First-principles data

We ran DFT (LDA) on K2TaNbO6 (P4/mmm) and found that its volume is 12.4 Å³/atom. We ran DFT-PBEsol on TaYO4 (P2_1) (remark: doubtful: it includes the strain energy of another functional's geometry) and found that its formation energy is -3.27 eV/atom. Experimentally, TaYO4 (M' monoclinic, P2/c) has a formation enthalpy of -2067 kJ/mol, or -3.571 eV/atom (powder, 298 K, oxide melt solution calorimetry with literature oxide enthalpies). When the (010) surface of ZrPbS3 (Pnma) (3.7 Å thin film) is calculated with HSE06@PBE, the calculated smallest direct gap is 3.307 eV. We ran MACE-MPA-0 (machine-learned potential) on Tl9ScY2 (P-3m1) and found that its formation energy is -0.20 eV/atom. We ran DFT-PBEsol on the (100) surface of Ga3AsSb2 (I-4m2) (6.3 Å thin film) (remark: doubtful) and found that its work function is 4.61 eV. We ran MACE-MPA-0 (machine-learned potential) on Fe2Mn (P-3m1) and found that its formation energy is 0.05 eV/atom. We ran DFT-PBEsol on LaGe2NbO8 (I-4m2) (remark: doubtful) and found that its mean electron effective mass is 2.41 m_e. When a (0001) thin film of IrMn3 (~8 Å thick) is calculated with DFT (LDA), the work function is 5.08 eV. We ran DFT-PBE on the (110) surface of Ir (5.5 Å thin film) and found that its surface energy is 2.95 J/m2. We ran DFT-PBE on the (10-10) surface of Ga5AlN6 (P31m) (14.4 Å thin film) and found that its mean distance to the nearest neighbour is 1.914 Å, its distance between the film's outermost nuclei is 12.89 Å and its shortest distance between two atoms is 1.848 Å. We ran DFT-HSE06 on Pb2SSe (R-3m) and found that its calculated widest gap near the Fermi level is 0.767 eV and its calculated gap between filled and empty levels is 0.767 eV. Measurements on PbS0.5Se0.5 (alloy, Fm-3m) find a band gap of 0.33 eV (300 K). We ran DFT-PBEsol on Se_P (next to 1 Si and 3 Zn) in ZnSiP2 (R3m) (1/14 substitution) and found that its lattice constant a is 3.797 Å, its lattice constant c is 18.39 Å, its mean distance from the doped site to its 4 nearest neighbours is 2.403 Å and its change in volume per atom is 1.155 %. We ran PBE+D3 on Sn2GeSiC2N8 (Pm) (remark: doubtful: it includes the strain energy of another functional's geometry) and found that its formation energy is 0.37 eV/atom. We ran DFT-PBEsol on W2VSi6 (C2/m) and found that its elastic Debye temperature is 637.6 K. When the (001) surface of Co (Fd-3m) (4.3 Å thin film) is calculated with MEAM (force field), the surface energy is 2.04 J/m2. Measurements on Co (Fm-3m) find a mean surface energy of 2.282 J/m² (high temperature, near melting point). When the (0001) surface of beta-Si3N4 (P63/m) (7.3 Å film) is calculated with DFT-PBEsol, the electron affinity is 3.93 eV. In the lab, Si3N4 (amorphous) shows an electron affinity of 2.1 eV. When 1T-TaS2 is calculated with DFT-r2SCAN, the density of states within about 0.2 eV of the Fermi level is 0.454 states/eV per atom and the mean Fermi velocity is 5.724 10⁵ m/s. We ran MACE-MPA-0 (machine-learned potential) on the (100) surface of ZrTiO4 (I-4m2) (5.9 Å film) and found that its surface energy is 0.62 J/m2. We ran DFT-PBE on the (100) surface of La4N2Se3 (Pnnm) (10.8 Å thin film) and found that its surface energy is 0.81 J/m2. When a (110) thin film of InAs (~9 Å thick) is calculated with r2SCAN+D3(BJ), the ionization energy is 5.16 eV. We ran DFT (LDA) on the (110) surface of HfTiGe2Si2 (F222) (6.5 Å film) and found that its work function is 4.77 eV. We ran PBE+D3(BJ) on TaSnSe4 (P2/m) (remark: without LO-TO splitting) and found that its highest zone-center phonon frequency is 219 cm-1. When IrPtAl3 (P3m1) is calculated with DFT-PBE, the volume is 16.1 Å³/atom. When the (110) surface of orthorhombic tridymite (SiO2) (C2221) (4.4 Å film) is calculated with DFT-PBE, the mean distance to the nearest neighbour is 1.648 Å, the distance between the film's outermost nuclei is 2.289 Å and the shortest distance between two atoms is 1.629 Å.